Simulation summary

[r²SCAN+U] NASICON FeTi4P6O24: mean atomic volume = 12.6 A^3/atom
[HSEsol] AgCsBr3 (I4/mmm): mean atomic volume = 32.1 A^3/atom
[r2SCAN] Fe10Rb4O17 (R3): mean atomic volume = 12.2 A^3/atom
[r2SCAN] Ir7Fe9 (Pm-3m): mean atomic volume = 13.4 A^3/atom
[r2SCAN] Pt2Zr4N (Fd-3m): mean atomic volume = 17.5 A^3/atom
[PBE] Lu2CsS2I3 (C2/m): mean atomic volume = 37.5 A^3/atom
[r²SCAN0] GaLuF6 (Fm-3m): mean atomic volume = 15.9 A^3/atom
[r2SCAN] KTeF7 (Fmm2): mean atomic volume = 19.8 A^3/atom
[r²SCANh] HfCs2O3 (Cmcm): mean atomic volume = 21.4 A^3/atom
[r2SCAN] BaMg2P2O8 (P-3): mean atomic volume = 15.3 A^3/atom
[PBE] vanadium diboride (I41/amd): mean atomic volume = 7.8 A^3/atom; vs measured: VB2 (P6/mmm): volume 7.93 Å³/atom (295 K, diffraction)
[PBE] Hf2Lu2BS3 (P-3m1), spin polarization neglected: mean atomic volume = 17.8 A^3/atom
[r²SCAN+rVV10] PdIr5U2B2 (P4/mmm): mean atomic volume = 15.3 A^3/atom
[PBE] β-Cu4BaS3: mean atomic volume = 18.3 A^3/atom; vs measured: volume 18.24 Å³/atom (diffraction)
[r²SCAN+rVV10] K3TaS4 (P-43m): mean atomic volume = 57.6 A^3/atom; vs measured: K3TaS4 (Pnma): volume 29.71 Å³/atom (293 K, diffraction)
[r2SCAN] KNiMnS2 (P4/nmm): mean atomic volume = 19.6 A^3/atom
[r²SCAN+rVV10] Rb3As7 (R3m): mean atomic volume = 36.5 A^3/atom; vs measured: Rb3As7 (P21/c): volume 33.38 Å³/atom (diffraction)
[r2SCAN] ThMgAg2 (Fm-3m): mean atomic volume = 22.8 A^3/atom
[r²SCAN+rVV10] GdAgS2 (R-3m): mean atomic volume = 21.4 A^3/atom; vs measured: GdAgS2 (P21): volume 22.65 Å³/atom (diffraction)
[PBE] PbRh2Y (Fm-3m): mean atomic volume = 19.2 A^3/atom
[r2SCAN] W2LiBO8 (P21): mean atomic volume = 11.8 A^3/atom
[r2SCAN] BeRe2Si3 (I4/mmm): mean atomic volume = 12.3 A^3/atom
[r²SCAN+rVV10] AuRb3S (P63/mmc): mean atomic volume = 35.5 A^3/atom
[r²SCAN+rVV10] aluminum arsenite (P-31m): mean atomic volume = 15.5 A^3/atom